{"formula": "double perovskite Cs2TlAgBr6", "xc": "r²SCAN+D4", "volume per atom [A^3/atom]": 34.2}
{"formula": "hexagonal close-packed thulium", "xc": "OFR2", "elastic constant C33 [GPa]": 95.3, "elastic constant C44 [GPa]": 31.6, "elastic constant C66 [GPa]": 32.2, "experiment": "C33 81.5 GPa (ultrasonic velocities at room temperature), C44 28.2 GPa (ultrasonic velocities at room temperature)"}
{"formula": "3C-silicon carbide", "sg": "#216", "xc": "RPBE", "elastic constant C33 [GPa]": 374, "elastic constant C44 [GPa]": 234, "elastic constant C66 [GPa]": 234, "experiment": "C44 251 GPa (3C, Brillouin spectroscopy)"}
{"formula": "CsCl-type ErAu", "xc": "LDA", "volume per atom [A^3/atom]": 20.9, "experiment": "volume 21.94 Å³/atom (diffraction)"}